Computed values

| Compound | Space group | Case | Theory | Remark | Result | expt. |
|---|---|---|---|---|---|---|
| Al3Ga2InAs4Sb2 | #8 | - | HSE06 hybrid DFT | - | calculated smallest direct gap 0.827 eV | - |
| ordered In0.25Ga0.25Al0.5N | #121 | +2.4% biaxial strain in the (001) plane, other dimensions held | mBEEF | - | energy relative to the unstrained cell 16.68 meV/atom; mean in-plane stress, positive in tension 9.299 GPa | - |
| AuNaRbAs | #40 | - | r2SCAN meta-GGA | - | volume 28.6 Å³ per atom | - |
| InAgAu2Co | #156 | - | PET-OMat-S (machine-learned potential) | - | bulk modulus 90 GPa | - |
| Bi2MgO6 | #162 | - | r2SCAN meta-GGA | - | density 7.714 g/cm³; mean distance to the nearest neighbour 2.124 Å; lattice constant a 5.451 Å; lattice constant c 4.503 Å; mean distance from the Bi site to its 6 nearest neighbours 2.118 Å | - |
| CdZn4O5 | R3m | - | revPBE0+SOC | - | calculated smallest direct gap 2.452 eV | - |
| In2Ga3BP6 | Pmm2 | - | r2SCAN meta-GGA | - | hole mass (harmonic mean over directions) 0.254 m_e | - |
| NiCo2Si6 | #164 | - | DFT-LDA | - | energy of formation -0.60 eV per atom | - |
| TlMn2AgTe4 | #121 | - | MS0 | - | energy of formation -0.30 eV per atom | - |
| AlNaS2 | #122 | - | DFT (PBEsol) | - | elastic Debye temperature 280.3 K | - |
| Au4TiSc3 | #123 | - | SOGGA | - | net moment 0.14 μB per atom | - |
| CsKGa2Pb2 | P4mm | - | HSE06 hybrid DFT | doubtful: it relaxed to a cell whose proportions differ from the given one's by over 8% | volume 35.8 Å³ per atom | - |
| Ba2Pt2Zn | R-3m | - | DFT (PBEsol) | - | volume 32.8 Å³ per atom | - |
| Cs2YbCl4 | I4/mmm | +1.5% biaxial strain in the (001) plane | r²SCAN50 | doubtful: the step to a band edge, which was taken from another method's bands, may not hold here | calculated band gap 6.93 eV | - |
| Ru2SrO6 | #162 | - | r2SCAN meta-GGA | without LO-TO splitting | top optical phonon 668 cm⁻¹ | highest zone-centre phonon = 632.5 cm⁻¹ (layered hexagonal, Ru honeycomb, powder, 300 K, polarized Raman) |
| Ga2Co3Ge | #65 | - | MACE-MPA-0 (machine-learned potential) | - | lowest optical phonon at the zone centre (negative if imaginary) 104.1 cm⁻¹ | - |
| ZnHfF6 | Fm-3m | - | DD-r²SCANH | - | calculated smallest direct gap 12.68 eV | - |
| Ta2O5 | Cmmm | +3% shear strain between [001] and [100] | r2SCAN meta-GGA | - | calculated smallest direct gap 3.251 eV | unstrained Ta2O5 (Amm2): band gap = 4.0 eV (powder, diffuse reflectance) |
| InZr4C2Se | #187 | - | r²SCAN+rVV10 | doubtful: it includes the strain energy of another functional's geometry | energy of formation -1.16 eV per atom | - |
| Pt3Mg2Cu | P-3m1 | - | DFT (PBEsol) | - | density of states within about 0.2 eV of the Fermi level 0.501 states/eV per atom; shear modulus (Hill average) 54.24 GPa; Young's modulus (Hill average) 146.3 GPa; elastic constant C11 239.0 GPa; elastic constant C12 111.7 GPa; elastic constant C13 117.6 GPa | - |
| Ag4Ni | #87 | - | HSE06 hybrid DFT | - | density of states within about 0.4 eV of the Fermi level 0.317 states/eV per atom; highest zone-centre vibration of the computed cell 175.4 cm⁻¹ | - |
| ReMo2SSe5 | #8 | -0.8% biaxial strain in the (001) plane | DFT-LDA | - | density of states within about 0.2 eV of the Fermi level 0.490 states/eV per atom | - |
| Al3CoNiPt | #99 | - | DFT (PBEsol) | - | lowest optical phonon at the zone centre (negative if imaginary) 82.67 cm⁻¹ | - |
| NiSiO3 | #161 | - | HSE06 hybrid DFT | - | lowest optical phonon at the zone centre (negative if imaginary) 234.7 cm⁻¹ | - |